Computed values

- YScSi2O7 (space group C2), +3.6% biaxial strain in the (001) plane: GW (G₀W₀@PBE) calculated band gap 7.05 eV
- B1 InAs: PBEsol bulk modulus 73 GPa; vs observed: bulk modulus = 40.6 GPa (6-coordinate, high-pressure phase)
- ordered Ag₂Sb₀.₅As₀.₅ (space group P4mm, tetragonal), +3% strain along [100], no Poisson relaxation: PBEsol density of states within about 0.2 eV of the Fermi level 0.431 states/eV per atom
- Ga₂AlAsSb₂ (space group P3m1, trigonal), (0001) plane strained biaxially by +0.5%: PBEsol volume 27.0 Å³ per atom
- FeCoPtNi (space group Pmmm, orthorhombic), (001) biaxial strain, ε∥ = +2%, ε⊥ = 0: LDA density of states within about 0.2 eV of the Fermi level 0.821 states/eV per atom, spin polarisation near the Fermi level -45.02 %, largest spin moment on one atom 2.839 μB
- PbCdSeTe (space group R3m, rhombohedral), (101̄0) plane strained biaxially by +2.4%: PW91 calculated band gap 0.00 eV
- Pt₃Zn₃Al₂ (space group R3m, rhombohedral): RPBE density of states within about 0.2 eV of the Fermi level 0.308 states/eV per atom
- LaMnSi₂ (space group Cmcm, orthorhombic): AM05 magnetic moment 0.45 μB per atom; vs observed: net moment = 0.45 μB/atom (extrapolated to infinite field, at 4.2 K, by magnetic measurements, on a polycrystal)
- MnBr2 (space group C2/m), at 1.5 GPa: rev-vdW-DF2 longest distance from Mn to its first shell of neighbours 2.662 Å, change in volume -5.709 %
- B2 ScCu: PBE bulk modulus 88 GPa
- NaY₂ScS₄ (space group C2/m, monoclinic), uniaxial strain ∥ [010]: +1.5%: r2SCAN (remark: doubtful: the average over energy may be far from the value at the Fermi level itself, and can even change the other way) density of states within about 0.2 eV of the Fermi level 0.340 states/eV per atom
- GeO2 (space group C2/m): rigid-ion Morse (force field) (remark: doubtful: it relaxed to a cell whose proportions differ from the given one's by over 8%) bulk modulus 101 GPa; vs observed: GeO2 (tetragonal, P42/mnm): bulk modulus = 259 GPa
- RuCoNi₂Si₈ (space group Cmmm, orthorhombic), at 12 GPa: PBE lattice constant a 7.599 Å, lattice constant b 10.76 Å, lattice constant c 3.751 Å, density 5.438 g/cm³, mean distance to the nearest neighbour 2.288 Å, shortest distance from Si to its first shell of neighbours 2.272 Å
- CuPd₅P₂As₂ (space group Fmm2, orthorhombic), (010) plane strained biaxially by +1.2%: PBEsol density of states within about 0.2 eV of the Fermi level 0.626 states/eV per atom, energy relative to the unstrained cell 2.003 meV/atom, mean in-plane stress, positive in tension 1.391 GPa
- RbV₂O₅ (space group Pmmn, orthorhombic): r2SCAN largest spin moment on one atom 0.395 μB
- PbSiGe₂ (space group P3m1, trigonal), (112̄0) biaxial strain, ε∥ = -3%, ε⊥ = 0: r²SCAN+D3(BJ) density of states within about 0.2 eV of the Fermi level 0.149 states/eV per atom